DFT results

Within GGA-PBEsol, SnSi5N8 [R-3m] is found to have a static dielectric constant κ of 14.1.
half-Heusler TiCoSb [F-43m] was studied in GGA-PBE, where its static dielectric constant κ equals 31.7.
Hf1 O4 Si1 [I4̄m2, no. 119] ((001) in-plane biaxial strain of -0.75%) was studied in LDA, where its static dielectric constant κ equals 11.9. Experimentally, unstrained Hf1 O4 Si1 (I41/amd) has a static permittivity of 9.71 (powder, LCR meter at 1 MHz).
HAlO2 [Cmc21] (+1.6% biaxial strain in the (010) plane, other dimensions held) was studied in PBE+D3(BJ), where its static dielectric constant κ equals 8.0.
B3 BeSe (under +3% shear between [110] and [001]) was studied in GGA-PBEsol, where its static dielectric constant κ equals 7.8.
zircon-type YPO₄ was studied in GGA-PBEsol, where its static dielectric constant κ equals 9.0. In experiments on YPO4 (I41/amd), the static permittivity is 8.1 (xenotime, natural mineral).
C2 Si1 Ti1 [P6₃mc, no. 186] ((112̄0) in-plane biaxial strain of -1.6%) was studied in GGA-PBE (remark: doubtful), where its static dielectric constant κ equals 19.0.
Within GGA-PBEsol, B2 CsCl ((001) in-plane biaxial strain of -0.75%) is found to have a static dielectric constant κ of 8.1. In experiments on unstrained CsCl (Pm-3m), the static permittivity is 7.2.